First-principles data

- ordered Zn0.75Hg0.25S0.25Te0.75 (P3m1, No. 156): PET-OMat-S (machine-learned potential) bulk modulus 42 GPa
- B2 CoAl (Pm-3m): DFT-LDA bulk modulus 211 GPa [measured: bulk modulus 162 GPa]
- Ge2PbSi (P-4m2, No. 115): PET-OMAD-S (machine-learned potential) bulk modulus 54 GPa
- BrNPt2 (P-4m2, No. 115): DFT (PBEsol) bulk modulus 138 GPa